crystal & symmetry & case & observed & functional & remark & result \\
\hline
Ca$_{2}$SrTe$_{3}$ & Immm, #71 & (010) facet, 16.1 Å slab & - & PBEsol & - & electron affinity 2.99 eV \\
Mo$_{3}$Nb & Immm, #71 & - & - & HSE06 & - & volume 15.9 Å³/atom \\
Al$_{2}$InSc$_{3}$N$_{6}$ & Pmmm, #47 & - & - & HSE06 & - & calculated widest gap near the Fermi level 1.899 eV; calculated gap between filled and empty levels 1.899 eV \\
Al$_{2}$Ti & P6$_{3}$/mmc, #194 & neutral vacant aluminum site (site 2 of 2), supercell size: 36 atoms, chemical potential limit: Ti-rich & - & r²SCAN & - & formation energy 0.63 eV \\
ZnHgSTe & P2, #3 & substitutional antimony impurity at the tellurium site (next to 1 Hg and 3 Zn), 16.7% Sb doping & - & HSE06+D3(BJ) & - & calculated widest gap near the Fermi level 1.081 eV; calculated gap between filled and empty levels 0.000 eV \\
wurtzite LiBr & P6$_{3}$mc, #186 & (10$\bar{1}$0) facet, 3.6 Å slab & - & r2SCAN+rVV10 & - & electron affinity 1.45 eV \\
Co$_{2}$YSi$_{2}$ & I4/mmm, #139 & neutral vacant cobalt site, 25-atom cell, μ$_{i}$ = μ$_{i}$(pure element) & - & PET-OMat-S (machine-learned potential) & - & formation energy 1.83 eV \\
ZnCd$_{2}$Mg$_{2}$S$_{5}$ & Cm, #8 & - & - & PBEsol & - & lowest optical phonon at the zone centre (negative if imaginary) 48.95 cm⁻¹ \\
IrCu7 & Fm-3m & neutral C interstitial, 32-atom cell & - & r²SCAN & - & density of states within about 0.4 eV of the Fermi level 0.351 states/eV per atom \\
GdB4 & P4/mbm & Ga substituting for B (site 3 of 3), 1 in 32 & - & GAM & doubtful: it includes the strain energy of another functional's geometry & substitution energy 3.17 eV \\
NbSi$_{3}$C$_{4}$ & Pm, #6 & - & - & HSE06 & - & density of states within about 0.4 eV of the Fermi level 0.123 states/eV per atom \\
ZnFe$_{2}$Hf$_{2}$ & P4/mbm, #127 & neutral vacant hafnium site, 30-atom cell, μ$_{i}$ = μ$_{i}$(pure element) & - & PBEsol & - & formation energy 2.13 eV \\
Ga$_{4}$Ag$_{2}$Sc$_{3}$ & C2/m, #12 & (001) facet, 7.3 Å slab & - & r²SCAN & - & mean distance to the nearest neighbour 2.688 Å; distance between the film's outermost nuclei 5.480 Å; shortest distance between two atoms 2.594 Å \\
MgAu2Bi & P4/mmm & - & - & HSE06 & - & density of states within about 0.2 eV of the Fermi level 0.295 states/eV per atom; mean Fermi velocity 10.06 10⁵ m/s \\
CSiO$_{4}$ & P2$_{1}$, #4 & substitutional aluminum impurity at the carbon site, sublattice concentration 1/4 & - & HSE06 & - & calculated widest gap near the Fermi level 7.133 eV; calculated gap between filled and empty levels 0.567 eV; net spin moment of the cell 1 μB; largest spin moment on one atom 0.312 μB \\
AlAuHf & F$\bar{4}$3m, #216 & - & - & r²SCAN & - & lattice constant a 6.250 Å \\
Cu$_{2}$Mg$_{2}$Ca$_{3}$P$_{4}$ & P$\bar{3}$m1, #164 & neutral vacant copper site, simulation box of 33 atoms & - & PBEsol+D3 & doubtful & net spin moment of the cell 0.002 μB; largest spin moment on one atom 0.000 μB \\
GaCuMg$_{6}$ & Amm2, #38 & - & - & r²SCAN & - & lattice constant a 4.760 Å; lattice constant b 6.352 Å; lattice constant c 10.25 Å \\
Ni$_{3}$Mg$_{5}$O$_{8}$ & R$\bar{3}$m, #166 & neutral vacant magnesium site (site 3 of 3), simulation box of 32 atoms & - & r²SCAN & - & mean outward shift of the defect site's first shell of neighbours 0.178 Å; largest shift of a host atom 0.238 Å \\
hexagonal PdTe & - & (10$\bar{1}$0) facet, 7.2 Å slab & bulk PdTe (P63/mmc): band gap 0 eV (a metal, no gap) & PBEsol & - & calculated band gap 0.00 eV \\
NiCoRhIr & R3m, #160 & - & - & MACE-MPA-0 (machine-learned potential) & - & lowest optical phonon at the zone centre (negative if imaginary) 84.60 cm⁻¹ \\
Hg2ZnSeTe2 & Cm & (010) surface, 6.6 Å film & - & PBEsol & - & electron affinity 4.14 eV \\
Ni$_{3}$HfGe$_{2}$ & P6$_{3}$/mmc, #194 & - & - & r²SCAN & - & calculated band gap 0.00 eV \\
Ni3In & Pm-3m & - & - & r²SCAN & - & density of states within about 0.4 eV of the Fermi level 0.731 states/eV per atom; spin polarisation near the Fermi level -52.93 %; largest spin moment on one atom 0.348 μB \\
Ga$_{2}$Zn$_{2}$CaBa & P$\bar{3}$m1, #164 & neutral vacant zinc site, 24-atom cell, μ$_{i}$ = μ$_{i}$(pure element) & - & LDA+SOC & doubtful & formation energy 1.24 eV \\
Hf3NbTi2C6 & C2/m & - & - & r²SCAN & - & density of states within about 0.4 eV of the Fermi level 0.182 states/eV per atom \\
Al$_{2}$Ru & I4/mmm, #139 & - & - & SCAN & - & calculated gap between filled and empty levels 0.000 eV \\
Co$_{3}$Rh & P6$_{3}$/mmc, #194 & - & - & vdW-DF & - & density of states within about 0.4 eV of the Fermi level 1.212 states/eV per atom; spin polarisation near the Fermi level -20.28 %; largest spin moment on one atom 1.687 μB \\
In4Al5Ga3P6As6 & P1 & - & - & r²SCAN & - & mean distance from Al to its 4 nearest neighbours 2.426 Å \\
GaCuZr$_{4}$ & P4/mcc, #124 & - & - & r²SCAN & doubtful: the average over energy may be far from the value at the Fermi level itself, and can even change the other way & density of states within about 0.4 eV of the Fermi level 1.148 states/eV per atom \\
TiHf$_{2}$Ge$_{2}$ & P4/mbm, #127 & neutral interstitial carbon, 30-atom cell, μ$_{i}$ = μ$_{i}$(pure element) & - & r2SCAN+SOC & doubtful: it includes the strain energy of another functional's geometry & formation energy -1.53 eV \\
BSe & R3m, #160 & 2D sheet, 1L & - & HSE06+D3 & - & electron affinity 2.63 eV \\